Simulation summary

BiSbCl in Cm was studied in HSE06@PBE, where its calculated direct gap Eg,dir equals 0.562 eV. Within LDA, O4 Sn3 Zn1 in Pmm2 (remark: doubtful: it includes the strain energy of another functional's geometry) is found to have a formation energy per atom of -1.43 eV/atom. tetragonal WO3 in P4/ncc was studied in HSE06, where its calculated E_gap equals 2.14 eV. Measurements on WO3 (P21/c) find a band gap of 2.8 eV (n-type). Within PBEsol, TiO2 in P21/c (on the lattice of HfO2) is found to have a me* of 1.21 mₑ. In the lab, unstrained TiO2 (anatase, I41/amd) shows an electron mass of 1 m_e (approximate). GaS in P-6m2 (+1.5% biaxial strain in the (0001) plane) was studied in LDA, where its V/N equals 21.1 Å³ per atom. Experiment gives unstrained GaS (P63/mmc) a volume of 21.57 Å³/atom (diffraction). B2 FeCo in Pm-3m was studied in PBEsol, where its magnetization M equals 2.23 μ_B/atom. Experimentally, it has a saturation moment per atom of 2.42 μB (magnetization). Within B3LYP, tin dioxide in P6₂22 is found to have a calculated direct gap Eg,dir of 3.987 eV. In experiments on SnO2 (P42/mnm), the band gap is 3.5 eV (approximate). Re2MoO9 in Cmmm was studied in PBE (remark: doubtful), where its average distance from each atom to its closest neighbor equals 1.896 Å.